PBE predicts that α-cristobalite AlO₄P has a volume of 15.8 Å³ per atom. Measurements on AlO4P (P3221) find a volume of 12.88 Å³/atom (298 K, diffraction).

PBE gives tetragonal LaOs₂P₂ (I4/mmm, #139) a volume of 18.1 Å³ per atom.

PBE predicts that monoclinic Br₂Cl₄Cs₃Gd (C2/c, #15) has a volume of 47.2 Å³ per atom.

r²SCAN+rVV10 gives cubic perovskite Br₃CaCs (Pm3̄m, #221) a volume of 36.2 Å³ per atom.

r2SCAN gives orthorhombic GaIrLu (Pnma, #62) (non-spin-polarized) a volume of 18.1 Å³ per atom.

HSEsol predicts that defect chalcopyrite Al₂Te₄Zn has a volume of 29.9 Å³ per atom.

r2SCAN predicts that monoclinic B₂BaF₈ (C2/m, #12) has a volume of 12.6 Å³ per atom. In experiments on it, the volume is 12.61 Å³/atom (200 K, diffraction).

r2SCAN gives orthorhombic Cr₂NbO₈Sb (Imm2, #44) a volume of 10.8 Å³ per atom.

r²SCAN+rVV10 gives orthorhombic FeNbTe₂ (Pmna, #53) a volume of 23.6 Å³ per atom. In the lab, it shows a volume of 22.38 Å³/atom (diffraction).

HSE06 predicts that trigonal Be₂MgN₂ (P3̄m1, #164) has a volume of 7.5 Å³ per atom. Experimentally, it has a volume of 7.70 Å³/atom (diffraction).

vdW-DF3-opt2 predicts that changchengite (BiIrS) has a volume of 19.7 Å³ per atom.

r2SCAN gives TiSiO4 (I-4) a volume of 19.9 Å³ per atom.